DFT results

## BaIrGe [P4/nmm]
SCAN results
remark: doubtful: it includes the strain energy of another functional's geometry
formation energy: -0.7 eV/atom

## K2Ti4O9 [C2/m]
DD-RSH-CAM results
theoretical smallest direct gap: 6.719 eV
experiment: band gap 3.54 eV (optical absorption edge)

## As2S2Se [R-3m]
r2SCAN+D3(BJ) results
hole mass (harmonic mean over directions): 0.450 m_e

## La2MnZnAs2S2 [P-4m2]
PBEsol results
volume: 22 Å³/atom

## BaCu2GeS4 [I-42m]
PBEsol results
remark: doubtful: two programs disagree under PBEsol
electron effective mass: 0.22 m_e

## GeHfO3 [R3m]
HSE06 results
theoretical band gap: 4.8 eV

## Cs2SrCdSb2 [P-4m2]
PET-OMAD-S (machine-learned potential) results
lowest optical phonon at the zone centre (negative if imaginary): 43.11 cm⁻¹

## Mo3Pt5 [P4/mmm]
vdW-DF3-opt1 results
volume: 15 Å³/atom

## CdMnSi [P4/nmm]
LDA results
density of states within about 0.4 eV of the Fermi level: 0.548 states/eV per atom
largest spin moment on one atom: 1.838 μB

## Mn3Co4Al [Cmmm]
PBEsol results
lattice constant a: 5.605 Å
lattice constant b: 11.20 Å
lattice constant c: 2.830 Å
density: 7.991 g/cm³
mean distance to the nearest neighbour: 2.426 Å
shortest distance from Mn to its first shell of neighbours: 2.418 Å

## Pb2LiCuS2F2 [P-4m2], (001)-plane biaxial strain: -3.6%, cell clamped out of plane
WC results
theoretical band gap: 1.3 eV

## Sn2GeSe3 [C2/m], C2/m order
r2SCAN results
density: 5.920 g/cm³
mean distance to the nearest neighbour: 2.860 Å
lattice constant a: 7.234 Å
lattice constant b: 12.45 Å
lattice constant c: 7.219 Å
β of the conventional cell: 109.2 °

## SnMo3S2Se6 [P-6m2]
HSEsol results
theoretical band gap: 0.0 eV

## Hf2NbB4 [Immm]
r2SCAN results
volume: 11 Å³/atom

## Au6InSn [Pmmm]
PET-MAD-S 1.6 (machine-learned potential) results
volume: 19 Å³/atom

## scheelite-type SrZnF4
PBEsol results
lattice constant a: 5.433 Å
lattice constant c: 11.64 Å
density: 4.429 g/cm³
mean distance to the nearest neighbour: 2.015 Å
experiment: a = 5.44, c = 11.645 Å (scheelite)

## ScGe2BiTe5 [P3m1]
evGW0@r2SCAN results
theoretical band gap: 1.0 eV

## Cu3Ga [Fm-3m]
LDA results
volume: 12 Å³/atom

## CaSn2S3 [P-3m1], under 4.5 GPa pressure
HSE06 results
lattice constant a: 4.000 Å
lattice constant c: 9.900 Å
density: 4.522 g/cm³
mean distance to the nearest neighbour: 2.822 Å
shortest distance from Ca to its first shell of neighbours: 2.799 Å
longest distance from Ca to its first shell of neighbours: 2.799 Å

## YTiTaO6 [P-31c]
r2SCAN results
remark: doubtful
electron effective mass: 2.06 m_e

## Ta2Ti2S6TeSe [Cm]
r2SCAN results
density of states within about 0.4 eV of the Fermi level: 0.469 states/eV per atom

## Cr2Cu4Al5In3 [C2]
r2SCAN results
magnetic moment: 0.5 μB/atom

## Pb8SSe7 [P-6m2]
LDA results
theoretical band gap: 1.0 eV

## stillwellite-type PbBPO5, under 3 GPa pressure
vdW-DF2 results
theoretical smallest direct gap: 4.793 eV